Q: What does PBE give for monoclinic Cd1 Ni2 O4 Zn1 [Cm] (remark: not the ground state)?
A: The Fermi-level density of states is 0.195 states/eV per atom, the spin polarization P close to the Fermi level is -89.63 % and the maximum local spin moment is 1.512 Bohr magnetons.

Q: What does PW91 give for NbSiC2 [P63mc]?
A: The Fermi-level density of states is 0.450 states/eV per atom.

Task: estimate the PBEsol result for trigonal C2 V1 W1 [P3m1] (in the unit cell of TaWC2).
Answer: Fermi-level density of states 0.718 states/eV per atom and ⟨vF⟩ 3.022 10⁵ m/s

Q: What does rVV10 give for tetragonal Cd4 S2 Se1 Te1 [P4mm]?
A: The Fermi-level density of states is 0.126 states/eV per atom.

Q: What does PBE give for rhombohedral C4 Nb1 Ta1 V1 Zr1 [R3m]?
A: The Fermi-level density of states is 0.425 states/eV per atom.

Task: estimate the r2SCAN result for orthorhombic Si1 Te2 Ti1 [Pmm2].
Answer: Fermi-level density of states 0.438 states/eV per atom

Task: estimate the LDA result for hexagonal Se4 V1 Y1 [P-6m2] (in the unit cell of BiVSe4) (remark: doubtful).
Answer: Fermi-level density of states 0.877 states/eV per atom

Task: estimate the RPBE result for NbTa [Cmmm].
Answer: Fermi-level density of states 1.446 states/eV per atom and ⟨vF⟩ 5.292 10⁵ m/s

Q: What does LAK give for MAX-phase Ti2CGe (-1.5% strain applied along the [0001] axis) (remark: doubtful)?
A: The Fermi-level density of states is 0.352 states/eV per atom.

Task: estimate the PBE result for molybdenum.
Answer: Fermi-level density of states 0.596 states/eV per atom, ⟨vF⟩ 8.075 10⁵ m/s, shear modulus (VRH average) 119.5 GPa, Young's modulus (Voigt–Reuss–Hill average) 310.9 GPa, elastic modulus C11 466.6 GPa and elastic modulus C12 155.8 GPa
Measurements on it find a shear modulus of 126 GPa (bcc), a Young's modulus of 324 GPa (bcc, 298 K), a C11 of 460 GPa (bcc, single crystal, 298 K) and a C12 of 176 GPa (bcc).

Task: estimate the PW91 result for tetragonal C1 N1 Ti2 [P4/mmm].
Answer: Fermi-level density of states 0.313 states/eV per atom and ⟨vF⟩ 6.066 10⁵ m/s

Task: estimate the r2SCAN result for rhombohedral As1 Au1 N1 Sb1 [R3m] (under 3 GPa pressure).
Answer: Fermi-level density of states 0.259 states/eV per atom and ⟨vF⟩ 5.259 10⁵ m/s

Task: estimate the r²SCAN+D3(BJ)-ATM result for AlGaSe2Te [R3m] (on the lattice of SbGaSe2Te).
Answer: Fermi-level density of states 0.254 states/eV per atom

Q: What does revPBE give for hexagonal manganese sulfide [P63/mmc] (remark: not the ground state; doubtful: it relaxed to a cell whose proportions differ from the given one's by over 8%)?
A: The Fermi-level density of states is 0.696 states/eV per atom, the ⟨vF⟩ is 3.320 10⁵ m/s, the spin polarization P close to the Fermi level is 31.67 % and the maximum local spin moment is 4.104 Bohr magnetons.
When MnS (α, Fm-3m) is measured, the ordered moment is 5 μB (for Mn, 4.2 K).

Task: estimate the PBEsol result for aluminum (under biaxial strain of -3.6% in the (110) plane, other dimensions fixed).
Answer: Fermi-level density of states 0.371 states/eV per atom, ⟨vF⟩ 14.31 10⁵ m/s, strain energy Es 26.75 meV atom⁻¹ and mean in-plane stress σ∥ (positive = tensile) -8.298 GPa

Q: What does r2SCAN give for orthorhombic Ge1 Ni2 Si1 [Pmc21] (ε_biax = +3% in the (001) plane)?
A: The Fermi-level density of states is 0.329 states/eV per atom, the strain energy Es is 17.42 meV atom⁻¹ and the mean in-plane stress σ∥ (positive = tensile) is 6.624 GPa.

Q: What does r2SCAN give for orthorhombic Ag1 Au1 Hg2 [Pmm2] (ε_biax = -0.75% in the (001) plane)?
A: The Fermi-level density of states is 0.319 states/eV per atom.

Q: What does PBE give for ZrNbN2 [P3m1]?
A: The Fermi-level density of states is 0.798 states/eV per atom and the ⟨vF⟩ is 2.733 10⁵ m/s.

Task: estimate the LDA result for hexagonal Au5 Rb1 [P6/mmm] (in the unit cell of KAu5).
Answer: Fermi-level density of states 0.227 states/eV per atom

Task: estimate the PBE result for hexagonal Ni1 Pt1 [P-6m2].
Answer: Fermi-level density of states 1.701 states/eV per atom, spin polarization P close to the Fermi level -75.87 % and maximum local spin moment 0.811 Bohr magnetons
In the lab, Ni0.5Pt0.5 (alloy, Fm-3m) shows an ordered moment of 0.28 μB (for Ni, magnetic diffuse neutron scattering).

Q: What does BLYP give for theta-tantalum nitride [P-6m2]?
A: The Fermi-level density of states is 0.034 states/eV per atom.

Q: What does r²SCAN+D3(BJ) give for monoclinic S4 Sn1 Ta1 [P2/m] (in the unit cell of TaSnSe4)?
A: The Fermi-level density of states is 0.458 states/eV per atom.

Q: What does PBEsol give for ZrCl [F-43m]?
A: The Fermi-level density of states is 1.469 states/eV per atom.

Q: What does r²SCAN+SOC give for rhombohedral C2 Hf1 Y1 [R-3m]?
A: The Fermi-level density of states is 0.502 states/eV per atom and the ⟨vF⟩ is 5.926 10⁵ m/s.